Calculated properties

compound & symmetry & system & method & remark & result & experiment \\
\hline
GaB2As3 & Imm2 & (100) surface, 7.2 Å film & r2SCAN & - & surface energy per unit area 0.93 J m⁻² & - \\
Mo4TaSc & F-43m & - & PBE & - & density of electronic states g(E) within roughly 0.4 eV on either side of the Fermi level 0.585 states/eV per atom & - \\
Nb2TiCN2 (10-10) surface & P-3m1 & thickness t = 5.4 Å & LDA & doubtful: it includes the strain energy of another functional's geometry & surface energy per unit area 2.99 J m⁻² & - \\
antifluorite SnMg2 & - & - & PET-OMat-S (machine-learned potential) & - & formation energy from the elements -0.18 eV/atom & formation enthalpy -78.4 kJ/mol \\
Cd5ZnMg2O8 & Pm & - & WC & doubtful: the gap is so narrow that the bands may be inverted & mh* (harmonic average over directions) 0.263 m_e & - \\
NbScSi2 & Pmc21 & - & MACE-MPA-0 (machine-learned potential) & - & arithmetic mean of the Voigt and Reuss shear moduli 87.75 GPa; Young's modulus (Voigt–Reuss–Hill average) 220.9 GPa & - \\
hcp Ni (10-10) surface & - & thickness t = 17.2 Å & PBE & - & average distance from each atom to its closest neighbor 2.460 Å; film thickness (nucleus to nucleus) 15.55 Å; shortest interatomic distance 2.409 Å & - \\
GdO & F-43m & - & PBE & not the ground state; doubtful & density of electronic states g(E) within roughly 0.2 eV on either side of the Fermi level 1.084 states/eV per atom; spin polarisation of the electronic states near the Fermi level -15.84 % & - \\
MoSSe & Cm & sheet, 2 layers & r2SCAN+D3(BJ) & doubtful & ionization energy 5.46 eV & - \\
TiGeSi & F222 & (110) surface, 6.4 Å film & PBE & - & surface energy per unit area 1.52 J m⁻² & - \\
α-GeSe & Pnma & - & rev-vdW-DF2 & - & a-axis lattice constant 11.12 Å; lattice parameter b 3.902 Å; lattice parameter c 4.361 Å; volumetric mass density 5.324 g/cc; average distance from each atom to its closest neighbor 2.577 Å; average interlayer spacing 5.558 Å & a = 4.44, b = 3.86, c = 10.81 Å (orthorhombic layered, on the paper's own axes), density 5.6 g/cm³ \\
Al3InPAs3 & Pm & point defect Al_P (q = 0), 32-atom supercell & LDA & doubtful: the moment doesn't fit the electron count, so bands are partly filled on this k-mesh & total spin moment per cell 1.877 μB; largest local magnetic moment (spin contribution) 0.589 μB & - \\
4Hc-TaSe2 & P63mc & - & PBE+D3(BJ) & - & cell volume per atom 21.0 Å³/atom & volume 21.75 Å³/atom (diffraction) \\
ZnHgBeTe3 (010) surface & Cm & thickness t = 8.5 Å & PW91 & - & calculated minimum direct band gap 1.598 eV & - \\
pyrite PtP2 (001) surface & - & thickness t = 5.7 Å & HSE06 & - & calculated band-gap energy 1.03 eV & - \\
Cs2FCl & R-3m & point defect V_F (q = 0), 28-atom supercell, -1.2% in-plane biaxial strain, (0001)-oriented in the ordered crystal's frame & PBEsol & - & mean outward relaxation of the nearest neighbours around the defect 0.172 Å; maximum host-atom displacement 0.185 Å & - \\
rhombohedral Ni3S2 (10-11) surface & - & thickness t = 12.2 Å & r2SCAN & doubtful: it includes the strain energy of another functional's geometry & surface energy per unit area 0.82 J m⁻² & - \\
theta-CuAl2 (101) surface & - & thickness t = 7.5 Å & PBE & - & density of electronic states g(E) within roughly 0.2 eV on either side of the Fermi level 0.360 states/eV per atom & - \\
Nb2Sn2S5Se3 & Cm & - & LDA & - & formation energy from the elements -0.76 eV/atom & - \\
NiRuGeSi & P21 & point defect Si_Ge (q = 0), 32-atom supercell & r2SCAN & - & mean outward relaxation of the nearest neighbours around the defect -0.033 Å; maximum host-atom displacement 0.077 Å & - \\
Cd3ZnSe4 & I-42m & two-dimensional crystal, 2 monolayers & PBE+D3(BJ) & - & average distance from each atom to its closest neighbor 2.623 Å; distance between the outermost atomic planes 7.903 Å; average interlayer spacing 4.868 Å & - \\
SiGeO4 & Cmmm & (100) surface, 6.1 Å film & PW91 & doubtful: it includes the strain energy of another functional's geometry & surface energy per unit area 0.78 J m⁻² & - \\
Fe3Ni2 & C2/m & - & PBEsol & - & a-axis lattice constant 11.49 Å; lattice parameter b 3.972 Å; lattice parameter c 2.421 Å; volumetric mass density 8.680 g/cc; average distance from each atom to its closest neighbor 2.399 Å; conventional-cell β 99.26 degrees & - \\
Pb2SeTe & R-3m & - & PBEsol & - & a-axis lattice constant 4.427 Å; lattice parameter c 21.67 Å; volumetric mass density 8.411 g/cc; average distance from each atom to its closest neighbor 3.097 Å; shortest interatomic distance 3.062 Å & - \\